First-principles data

| Formula | Space group | Method | c<sub>44</sub> [GPa] | VRH Poisson's ratio | Longitudinal acoustic velocity (polycrystalline average) [km s⁻¹] | S-wave velocity of the polycrystalline material [km s⁻¹] | Θ<sub>D</sub> (elastic) [K] | experiment |
|---|---|---|---|---|---|---|---|---|
| tetragonal NbNi<sub>2</sub>Al | No. 123 | MACE-MPA-0 (machine-learned potential) | 115.4 | 0.317 | 6.396 | 3.312 | 467.8 | NbNi2Al (Fm-3m): Debye temperature = 280 K (calorimetric, low-temperature specific heat) |
| tetragonal Ag<sub>2</sub>CdSiS<sub>4</sub> | No. 121 | PET-MAD-S 1.6 (machine-learned potential) | 21.18 | 0.372 | 4.270 | 1.930 | 230.2 | - |